DFT results

Experiment gives HfC (Fm-3m) a Poisson's ratio of 0.166 (polycrystal, 95% dense, 298 K) and a Debye temperature of 461 K (NaCl type, 298 K, diffraction, X-ray Debye-Waller factors). According to PW91, rock-salt hafnium carbide has a ν_VRH of 0.198, a polycrystalline longitudinal elastic wave velocity vl of 6.236 km/s, a polycrystalline transverse sound velocity of 3.826 km/s and a Debye characteristic temperature from elastic data of 540.5 K.